Simulation summary

crystal	space group	case	functional	remark	result	lab value
SnZnO2	No. 99	-	LDA (VWN)	doubtful	mh* (harmonic average over directions) 0.959 m_e	-
TiZr2Pb3O9	No. 38	-	DFT (PBE)	-	mh* (harmonic average over directions) 0.588 m_e	-
SnSi4C5	No. 160	ε_biax = -1.5% in the (0001) plane	DFT (LDA)	-	mh* (harmonic average over directions) 0.604 m_e; E(ε) − E(0) 8.739 meV per atom; ⟨σ∥⟩ (tension positive) -8.683 GPa	-
GaInN2	No. 8	ε_[100] = +3%, uniaxial	DFT (PBE)	doubtful: the gap is so narrow that the bands may be inverted	mh* (harmonic average over directions) 0.095 m_e	-
Ta2VNbO10	Amm2	at 10 GPa	MS2	doubtful	mh* (harmonic average over directions) 1.385 m_e	-
AlGaAs2	No. 156	-	DFT (PBEsol)	-	mh* (harmonic average over directions) 0.151 m_e	-
Si2GeN4	P21/m	-2% uniaxial strain along [010]	GFN1-xTB (tight binding)	-	mh* (harmonic average over directions) 2.135 m_e; E(ε) − E(0) 4.576 meV per atom; uniaxial normal stress (compression negative) -6.237 GPa	-
SMoO6	No. 90	-	DFT (r2SCAN)	-	mh* (harmonic average over directions) 0.615 m_e	-
half-Heusler titanium cobalt antimonide	No. 216	pressure: 4 GPa	DFT (PBEsol)	doubtful	mh* (harmonic average over directions) 0.760 m_e	TiCoSb (half-Heusler C1b, F-43m) at ambient pressure: hole mass = 1.9 m_e (single crystal, heavy holes, ARPES)
Zn4GeSiO8	No. 156	-	DFT (LDA)	-	mh* (harmonic average over directions) 1.318 m_e	-
cubic CaTiO3	Pm-3m	-	DFT (PBE)	doubtful	mh* (harmonic average over directions) 1.182 m_e	-
cubic perovskite sodium tantalate	-	biaxially strained by +3% in the (001) plane, cell otherwise fixed	DFT (r2SCAN)	doubtful	mh* (harmonic average over directions) 1.678 m_e	-